First-principles data

formula	symmetry	system	method	result	experiment
YS2 (yttrium disulfide)	P2_1/c	-	r²SCAN	density 4.19 g/cc; formation energy ΔEcp relative to the most competing phases 19 meV per atom; E_coh per atom 5.32 eV atom⁻¹	YS2 (phase not stated): density = 4.35 g/cm³ (x-ray)
CaRhZn2	Cmcm	-	r²SCAN	density 6.05 g/cc; formation energy ΔEcp relative to the most competing phases 44 meV per atom; E_coh per atom 3.06 eV atom⁻¹; D(EF) 0.38 per eV per atom	-
Zr4N5	C2/m	Cl(i)	r²SCAN	binding energy for single-Cl insertion -0.46 eV; excess volume of the cell with one added Cl atom over the pristine cell 10.8 Å^3; net cell magnetic moment change ΔM for one added Cl atom 0.00 μB	-
Y2Zn17	R-3m	-	r²SCAN	formation energy from the elements -0.29 eV atom⁻¹	formation enthalpy = -533 kJ/mol (298 K, Zn vapour pressure)
CePa2O7	R-3m	-	HSE	calculated E_gap 3.14 eV	-
Ca2Sb2S5	P2_1/c	-	r²SCAN	high-frequency dielectric constant ε∞ (r2SCAN) 6.90	-
NaBS2 (sodium metathioborate)	R-3c	-	r2SCAN+rVV10	K0 25 GPa	-
HgAl2Se2	R-3m	-	r²SCAN	energy separation between the highest and second-highest valence bands at the VBM k-point 1.28 eV	-
ZrZnGa2	P4/mmm	(111) slab	r²SCAN	work function Φ 4.45 eV	-
NbWB	Cmcm	(111) slab	the study of adsorption in HSE06 (starting from r2SCAN's structures)	HSE06 ΔE_ads(H) -1.184 eV	-
Ca5Co3Si4O16	P-1	neutral Va(O)	r2SCAN+U	change in total supercell magnetisation on introducing a vacancy 0.00 μB	-
WMo	Fd-3m	-	MS2	density 14.94 g/cc; D(EF) 0.52 per eV per atom	-
ZnAlSbTe	R3m	(01-18) slab	r²SCAN	surface energy γ 0.49 J m-2	-
MgBeSn2P4	I-4	-	HSE	valence-band Nv*K* at the HSE06 level 1.3; smallest principal hole effective mass (HSE06) 0.51 mₑ; largest eigenvalue of the HSE06 hole effective mass tensor 0.63 mₑ; min[E_VB1(k) − E_VB2(k)] for the top two valence bands near the VBM (HSE06) 0.05 eV; assured HSE06 complexity factor for holes 1.3; assured HSE06 hole DOS effective mass 0.65 mₑ	-
ZrNb2N4	Cmcm	-	r²SCAN	formation energy from the elements -1.38 eV atom⁻¹	-
cubic perovskite strontium ferrate(IV)	-	-	r2SCAN+rVV10	density 5.72 g/cc; formation energy ΔEcp relative to the most competing phases -19 meV per atom; E_coh per atom 5.44 eV atom⁻¹; D(EF) 0.18 per eV per atom	density = 5.488 g/cm³ (perovskite, from unit-cell volume)